Within r2SCAN meta-GGA, an ultrathin sheet of Sc<sub>3</sub>BiSeTe<sub>5</sub> is found to have an enthalpy of formation of -1.0 eV atom⁻¹. Within DFT (PBE), CdLaGe (P-6m2, #187) (remark: doubtful) is found to have a calculated density of 6.875 g/cm^3, a lattice parameter a of 4.534 Å and an average of the 3 shortest interatomic distances from the Cd site of 2.618 Å. Within GLLB-SC, PbSi<sub>2</sub>N<sub>4</sub> (Imma, #74) is found to have an electron effective mass of 0.28 m0. Within DFT (PBE), AlIn<sub>2</sub>N<sub>3</sub> (P3m1, #156) (remark: doubtful: the gap is so narrow that the bands may be crossed or inverted) is found to have a calculated electronic band gap of 0.1 eV. ordered Hf<sub>0.5</sub>Zr<sub>0.5</sub>O<sub>2</sub> (Pc, #7) (+2% uniaxial deformation along [010]) was studied in r2SCAN meta-GGA, where its calculated electronic band gap equals 4.4 eV. RuNi (R-3m, #166) was studied in MACE-MPA-0 (machine-learned potential), where its enthalpy of formation equals 0.2 eV atom⁻¹. NaCl-type mercury sulfide was studied in DFT (PBEsol) (remark: without LO-TO splitting), where its maximum zone-center phonon frequency (no LO-TO splitting) equals 146 cm-1. When HgS (P3121) is measured, the highest zone-centre phonon is 342 cm⁻¹ (Raman and infrared spectroscopy). PdMoGe (P-62m, #189) ((10-10) biaxial strain, ε = +1.5%) was studied in DFT (PBE), where its cell parameter along the c axis equals 3.992 Å, its calculated density equals 9.711 g/cm^3, its average nearest-neighbor distance ⟨d<sub>NN</sub>⟩ equals 2.510 Å, its shortest bond length from Ge to its first coordination sphere equals 2.409 Å, its maximum first-shell bond length around germanium equals 2.683 Å and its ε<sub>⊥</sub> (normal to the (10-10) plane) equals -1.576 %. ordered Mg<sub>0.25</sub>Zn<sub>0.75</sub>S (P-43m, #215) ((111) biaxial strain, ε = -1.5%) was studied in r2SCAN meta-GGA, where its calculated electronic band gap equals 2.8 eV. Experimentally, Mg0.25Zn0.75S (alloy, P63mc) has a band gap of 3.95 eV (film, 300 K, optical transmission). Within PBE+D3(BJ), NiClI (R3m) (at 4 GPa) is found to have a maximum atom-resolved spin moment of 1.237 μB. Within DFT (PBEsol), ordered Mg<sub>0.25</sub>Cd<sub>0.5</sub>Zn<sub>0.25</sub>Se (P3m1, #156) is found to have a calculated density of 4.982 g/cm^3, an average nearest-neighbor distance ⟨d<sub>NN</sub>⟩ of 2.543 Å, a lattice parameter a of 4.195 Å, a cell parameter along the c axis of 13.79 Å and an average of the 4 shortest interatomic distances from the Se site of 2.576 Å. tin (Sn) (Pm-3m, #221) was studied in SCAN, where its electronic DOS in a window of about ±0.2 eV centered on the Fermi energy equals 0.538 states/eV per atom and its average v<sub>F</sub> equals 13.69 10⁵ m/s. Na8VO6 (P1) was studied in PBE+U, where its magnetic moment equals 0.1 μ_B/atom. xenotime-type lutetium phosphate (at a pressure of 5 GPa) was studied in DFT (PBEsol), where its volume equals 11 Å^3/atom. In experiments on LuPO4 (I41/amd) at ambient pressure, the volume is 11.44 Å³/atom (298 K, diffraction). ordered TiGaSn<sub>0.5</sub>Ge<sub>0.5</sub> (P4mm, #99) (ε<sub>biax</sub> = -3.6% in the (001) plane, all other strains zero) was studied in DFT (PBE), where its electronic DOS in a window of about ±0.2 eV centered on the Fermi energy equals 0.525 states/eV per atom. Zr<sub>2</sub>Ba<sub>3</sub>S<sub>7</sub> (I4/mmm, #139) ((001) biaxial strain, ε = -2.4%) was studied in DFT (PBE), where its volume equals 26 Å^3/atom. Experimentally, unstrained Zr2Ba3S7 (I4/mmm) has a volume of 26.55 Å³/atom (295 K, diffraction). Within vdW-DF-C09, BaAgAs (P63/mmc) (remark: doubtful: it includes the strain energy of another functional's geometry) is found to have an enthalpy of formation of -0.9 eV atom⁻¹. VW4Si10 (I4/mmm) (-1% biaxial strain in the (100) plane) was studied in PET-OMAD-S (machine-learned potential), where its volume equals 13 Å^3/atom. zincite (zinc oxide) was studied in DFT (PBEsol), where its volume equals 12 Å^3/atom. Experiment gives ZnO (P63mc) a volume of 11.90 Å³/atom (293 K, diffraction). Within DFT (PBEsol), ordered PtNiGe<sub>0.5</sub>Si<sub>1.5</sub> (Pm, #6) (ε<sub>biax</sub> = +1.6% in the (100) plane, all other strains zero) (remark: doubtful) is found to have a strain energy per atom of 8.231 meV per atom. zinc-blende ZnSe (F-43m, #216) ((001) biaxial strain, ε = -2%) was studied in Stillinger-Weber (force field), where its strain energy per atom equals 5.247 meV per atom and its average in-plane stress (σ<sub>xx</sub> + σ<sub>yy</sub>)/2 (tensile > 0) equals -1.894 GPa. NbFeS<sub>4</sub> (P-6m2, #187) ((0001) biaxial strain, ε = +1.5%) was studied in rev-vdW-DF2, where its lattice parameter a equals 3.294 Å, its cell parameter along the c axis equals 11.48 Å, its calculated density equals 4.263 g/cm^3, its average nearest-neighbor distance ⟨d<sub>NN</sub>⟩ equals 2.386 Å, its shortest bond length from S to its first coordination sphere equals 2.302 Å and its maximum first-shell bond length around sulfur equals 2.470 Å. Within PBE+U, SrMnGaF7 (C2) is found to have a volume of 14 Å^3/atom. InAlSb2 (R3m) was studied in DFT (PBE), where its bulk modulus B equals 42 GPa.